DFT results

We ran DFT (r2SCAN) on monoclinic ordered Si0.5Ge0.5 in P2_1 (-3% strain applied along the [100] axis) (remark: without LO-TO splitting) and found that its highest zone-center phonon is 485 cm⁻¹. In the lab, Si0.5Ge0.5 (diamond-type random alloy, Fd-3m) shows a highest zone-centre phonon of 490 cm⁻¹ (film, 300 K, Raman scattering).